DFT results

## KEuGeS₄ (#4)
vdW-DF3-opt2 results
calculated band gap: 0.0 eV
measured: band gap 1.71 eV

## monoclinic HfO2 (P21/c), on the r2SCAN structure
DD-RSH-CAM with spin-orbit coupling results
calculated band gap: 6.8 eV
measured: band gap 5.9 eV

## zinc-blende AlN
RPBE results
calculated band gap: 3.3 eV
measured: band gap 5.34 eV (zincblende)

## marcasite-type RuAs₂
DFT-HSE06 results
calculated band gap: 1.0 eV
measured: band gap 0.69 eV (powder, temperature-dependent resistivity)

## CsPbI₂Br (#62), structure relaxed with r2SCAN+rVV10
HISS results
calculated band gap: 2.5 eV

## CsCl-type TlBr (Pm-3m), on the r2SCAN+rVV10 structure
G0W0 from r2SCAN, plus r2SCAN's shift by spin-orbit coupling results
calculated band gap: 2.6 eV
measured: band gap 2.8 eV

## BaEu₂ZnO₅ (#62)
r2SCAN0 results
calculated band gap: 4.5 eV

## Na₂MoO₄ (#227)
B3LYP results
calculated band gap: 6.3 eV
measured: optical gap 4.57 eV (absorption edge from [F(R)hv]^2 plot, UV-Vis diffuse reflectance)

## In(OH)3 (R-3)
DFT-HSE06 results
calculated band gap: 4.7 eV
measured: In(OH)3 (cubic, Im-3): band gap 4.99 eV (powder, UV-vis diffuse reflectance)

## cubic CdIn₂S₄, geometry: r2SCAN
CAM-B3LYP results
calculated band gap: 4.7 eV
measured: band gap 2.2 eV (spinel, 298 K, indirect)

## Cu2ZnSnS4 (I-4)
HSEsol results
calculated band gap: 1.4 eV

## anglesite (PbSO₄) (#62)
BLYP results
calculated band gap: 3.9 eV

## TlHgCl3 (Pnma), on the r2SCAN+rVV10 structure
HISS results
calculated band gap: 3.9 eV
measured: band gap 2.74 eV (single crystal, 292 K, optical absorption edge)

## Pb2VO2(SeO3)2Cl (P21)
HSE06+D3 results
calculated band gap: 2.5 eV
measured: Pb2VO2(SeO3)2Cl (monoclinic): band gap 2.41 eV

## cubic BaZrO₃
revTPSS results
calculated band gap: 3.3 eV
measured: band gap 5.3 eV (cubic perovskite)

## Gd(NO3)(OH)2 (P21)
vdW-DF-cx results
calculated band gap: 3.4 eV

## beta-Ga₂Se₃ (#9), geometry: r2SCAN
G0W0 from r2SCAN results
calculated band gap: 2.5 eV
measured: band gap 1.98 eV (β, 300 K, electrical)

## Ba2SmInTe5 (Cmc21), on the r2SCAN+rVV10 structure
LC-ωPBE results
remark: 4f levels left out
calculated band gap: 5.6 eV

## 1T-ZrS₂
vdW-DF2 results
calculated band gap: 1.1 eV
measured: band gap 1.68 eV (n-type)

## Na2ZnSn2S6 (Fdd2), on the r2SCAN+rVV10 structure
HISS results
calculated band gap: 3.3 eV
measured: band gap 2.71 eV (orthorhombic)

## 1T-FeI₂, using the Hubbard-U-corrected r2SCAN-rVV10 structure
G0W0 from r2SCAN results
calculated band gap: 1.5 eV

## Ba2InSbSe5 (Cmc21)
PBE+D3 results
calculated band gap: 0.8 eV
measured: band gap 1.92 eV (powder)

## ZnBr₂ (#142)
r2SCAN0 results
calculated band gap: 5.8 eV

## rock-salt CrN
optB86b-vdW results
calculated band gap: 0.0 eV

## orthorhombic PdSe2 (Pbca)
DFT-PBE results
calculated band gap: 0.6 eV
measured: band gap 0.5 eV (layered pentagonal, optical transmission and reflection)

## AgAlTe₂ (#122), structure relaxed with r2SCAN+rVV10
HISS results
calculated band gap: 2.5 eV
measured: band gap 2.3 eV

## cubic KTaO₃, geometry: r2SCAN
G0W0 from r2SCAN results
calculated band gap: 3.9 eV
measured: band gap 3.4 eV

## antifluorite Mg2Sn (Fm-3m)
PBE+D3 results
calculated band gap: 0.0 eV
measured: band gap 0.33 eV (C1)

## KAg₂SbS₄ (#121)
DFT-PBEsol results
calculated band gap: 0.3 eV

## antifluorite Na₂Se, structure relaxed with r2SCAN+rVV10
G0W0 from r2SCAN, plus r2SCAN's shift by spin-orbit coupling results
calculated band gap: 4.1 eV

## HoFeO3 (Pnma)
B3LYP results
remark: 4f levels left out
calculated band gap: 3.5 eV
measured: band gap 2.07 eV (orthorhombic GdFeO3-type perovskite, powder, 300 K, UV-Vis-NIR absorption)

## layered perovskite Sr₂RuO₄ (#139)
LAK results
calculated band gap: 0.0 eV